TiSn2S3Se3 [P3m1]
functional: SevenNet-l3i5+D3(BJ) (machine-learned potential)
volume: 22.6 Å³ per atom

WN [Fm-3m]
functional: PET-OMAD-S (machine-learned potential)
volume: 10.0 Å³ per atom
expt.: WN (P-6m2): volume = 10.23 Å³/atom (diffraction)

SrBe3O4 [P-62c]
functional: MACE-MPA-0 (machine-learned potential)
volume: 10.4 Å³ per atom
expt.: volume = 10.21 Å³/atom (diffraction)

B1 ScP
functional: PBE
volume: 18.8 Å³ per atom
expt.: volume = 18.74 Å³/atom (diffraction)

PdNiGeSi [Pm], ε_biax = +1.5% in the (001) plane
functional: PBEsol
volume: 14.1 Å³ per atom

ThP [Pm-3m]
functional: r2SCAN+D3(BJ)-ATM
volume: 22.2 Å³ per atom
expt.: ThP (Fm-3m): volume = 24.62 Å³/atom (diffraction)

BaC2 [R-3m]
functional: PET-OMAD-S (machine-learned potential)
volume: 18.5 Å³ per atom

GdCo9Ge2 [I4_1/amd]
functional: PBE+U
volume: 12.8 Å³ per atom

LaMnCu5 [Pnma]
functional: PBE
volume: 15.8 Å³ per atom

L12 AgPt3 [Pm-3m], -3% uniaxial strain along [001]
functional: PBE
volume: 16.0 Å³ per atom
expt.: unstrained AgPt3 (Pm-3m): volume = 14.83 Å³/atom (diffraction)

La8Te [P-62m]
functional: PBEsol
volume: 33.8 Å³ per atom

L10 AuAg, ε_biax = -0.5% in the (100) plane
functional: EAM (force field)
volume: 16.7 Å³ per atom

NbTa3P4 [Pm]
functional: PBEsol
volume: 15.8 Å³ per atom

WReO6 [P4/mmm], ε_biax = -3% in the (110) plane
functional: PBE
volume: 13.4 Å³ per atom

GeSi7 [R3]
functional: PBEsol
volume: 18.3 Å³ per atom

TiW [Cmmm], +2.4% strain applied along the [001] axis
functional: EAM (force field)
volume: 17.0 Å³ per atom